First-principles data

compound	symmetry	case	functional	remark	result	measured
monoclinic NaSe$_2$F$_2$	No. 12	-	PBEsol	without LO-TO splitting	highest phonon wavenumber at q = 0 (without LO–TO splitting) 411 cm-1	-
orthorhombic Bi$_4$CaSr$_3$K$_2$Rb$_2$	No. 42	-	MACE-MPA-0+D3(BJ) (machine-learned potential)	-	bulk modulus K 18 GPa	-
tetragonal PdLaGe$_2$Si	No. 107	(100)-plane biaxial strain: +2%, cell clamped out of plane	MACE-MPA-0 (machine-learned potential)	without LO-TO splitting	highest phonon wavenumber at q = 0 (without LO–TO splitting) 282 cm-1	-
monoclinic NbSi$_4$GeC$_4$	No. 8	-	r2SCAN	-	volume per atom 12.6 A^3/atom	-
L12 Pd3Sn	Pm-3m	-	LDA	-	volume per atom 15.3 A^3/atom	volume 15.61 Å³/atom (diffraction)
rhombohedral In$_4$Se$_3$S	No. 160	at 1 GPa	r²SCAN+D3(BJ)	without LO-TO splitting	highest phonon wavenumber at q = 0 (without LO–TO splitting) 273 cm-1	-
trigonal CdZnSrF$_6$	No. 149	under biaxial strain of +2% in the (0001) plane	PBEsol	-	total (electronic + ionic) dielectric constant 8.3	-
tetragonal MnK$_2$Cl$_4$Br$_2$	No. 139	under biaxial strain of -1.2% in the (001) plane	PBEsol	-	maximum local spin moment 2.815 μB; E$_{strain}$ 0.538 meV atom⁻¹; mean in-plane stress σ$_∥$ (positive = tensile) -0.285 GPa	-
cubic RhGe$_2$	No. 225	-	PBEsol	-	bulk modulus K 140 GPa	-
HfSe	P63/mmc	-	SOGGA11	-	density of states within about 0.4 eV of the Fermi energy 0.345 states/eV per atom	-
triclinic Zn$_2$ScSbSO$_5$	No. 1	-	r2SCAN	-	hole effective mass m$_h$* harmonically averaged over directions 1.317 mₑ; maximum phonon frequency at Γ (simulation cell) 665.8 cm-1; ΔH$_{mix}$ relative to ScZn$_2$SbO$_6$ (R3) and ScZn$_2$SbS$_6$ (R3) 60.74 meV atom⁻¹	-
tetragonal SnHf$_2$	No. 139	-	optB88-vdW	without LO-TO splitting	highest phonon wavenumber at q = 0 (without LO–TO splitting) 146 cm-1	-
eta-AuSn4	Ccce	-0.8% biaxial strain in the (010) plane	SevenNet-l3i5 (machine-learned potential)	-	wavenumber of the lowest-lying optical phonon at the Brillouin zone centre (negative if imaginary) 21.50 cm-1	-
orthorhombic Ir$_2$Sc$_3$Hf	No. 42	using the HfSc$_3$Co$_2$ cell parameters	r2SCAN	-	average nearest-neighbor distance ⟨d$_{NN}$⟩ 2.677 Å; average Ir-site bond length (10 nearest neighbors) 2.727 Å	-
monoclinic GaInCr$_2$O$_6$	No. 6	-	PBEsol	doubtful: the cells may differ in a second way, such as a distortion that only some of them made, so their differences needn't come from the stated change	ρ$_{calc}$ 5.948 g/cm3; lattice constant a 4.858 Å; cell parameter along the c axis 7.118 Å; conventional unit-cell parameter β 90.96 degrees	-
tetragonal Ga$_3$IrLa	No. 107	-	PBEsol	-	enthalpy of formation -0.67 eV atom⁻¹	-
triclinic TiHf$_3$Se$_8$	No. 1	-	HSE06	doubtful: it includes the strain energy of another functional's geometry	ΔH$_{mix}$ relative to HfSe$_2$ (P21/c) and TiSe$_2$ (P21/c) 9.519 meV atom⁻¹	-
rhombohedral Sc$_2$PO	No. 166	-	N12	-	calculated bandgap energy 0.00 eV	-
monoclinic Zr$_2$HfS$_2$Se$_2$Te$_2$	No. 8	-	rVV10	-	density of states within about 0.4 eV of the Fermi energy 0.228 states/eV per atom; Voigt–Reuss–Hill shear modulus 19.60 GPa; Young's modulus (Voigt–Reuss–Hill average) 48.33 GPa; maximum phonon frequency at Γ (simulation cell) 301.9 cm-1; ΔH$_{mix}$ relative to Hf$_3$S$_2$Se$_2$Te$_2$ (C2/m) and Zr$_3$S$_2$Se$_2$Te$_2$ (C2/m) -3.371 meV atom⁻¹; Poisson's ratio ν$_H$ in the Hill approximation 0.233	-
tetragonal SbGaO$_2$S	No. 99	-	DD-PBE0	-	calculated bandgap energy 1.65 eV	-
hexagonal CuLaAs	No. 187	-	PBEsol	-	enthalpy of formation -0.94 eV atom⁻¹	-
cubic Na$_3$AsSe$_4$	No. 217	-	r2SCAN	-	calculated minimum direct energy gap 0.923 eV	-
tetragonal AlAgAu$_2$	No. 123	-	AM05	-	enthalpy of formation -0.25 eV atom⁻¹	-
rhombohedral Zn$_3$Cd$_2$SSe$_4$	No. 160	under biaxial strain of -1.5% in the (11$\bar{2}$0) plane	HSE06	without LO-TO splitting	highest phonon wavenumber at q = 0 (without LO–TO splitting) 323 cm-1	-